r2SCAN predicts that cubic Cd4Te3Se in P-43m ((001)-plane biaxial strain: +0.8%) has a mean atomic volume of 33.8 Å³ per atom.

PBEsol predicts that trigonal MgRh2Zn3Si2 in P3m1 has a mean atomic volume of 14.7 Å³ per atom.

r2SCAN predicts that tetragonal La2Ir3CdSi4 in P-4m2 (at a pressure of 1.5 GPa) has a mean atomic volume of 18.4 Å³ per atom.

LDA gives tetragonal Nb7Cr in I4/mmm a mean atomic volume of 16.4 Å³ per atom.

HISS gives MnFeNi4Ga2 in P4/mmm (+1% uniaxial strain along [001]) (remark: doubtful: it relaxed to a cell whose proportions differ from the given one's by over 8%) a mean atomic volume of 12.2 Å³ per atom.

In the lab, unstrained Fe3O4 (Fd-3m) shows a volume of 10.56 Å³/atom (diffraction). r2SCAN predicts that cubic Fe3O4 (uniaxial strain ∥ [110]: +1%) has a mean atomic volume of 10.4 Å³ per atom.

r2SCAN gives Ge2ZrTiO6 in Pm a mean atomic volume of 13.4 Å³ per atom.

N12 predicts that Fe4CoTl5 in P4/mmm has a mean atomic volume of 16.7 Å³ per atom.